CsFe2Se3 (Cmcm): theory against experiment

### Debye temperature
| source | value | notes |
|---|---|---|
| r²SCAN+rVV10 | 176 K | calculated |
| experiment | 164 K | single crystal, calorimetric, T^3 term of the low-temperature specific heat |